LAK run on hexagonal TaPd3 (P63/mmc) finished: mean atomic volume = 16.2 Å³/atom [lab value: TaPd3 (I4/mmm): volume 15.01 Å³/atom (diffraction)]
rVV10 run on tetragonal Co2CrS4 (P-42m) finished: theoretical density = 3.724 g cm⁻³, average nearest-neighbor distance ⟨d_NN⟩ = 2.168 Å, cell length a = 5.192 Å, lattice parameter c = 4.932 Å, average bond length from Co to its 4 closest atoms = 2.188 Å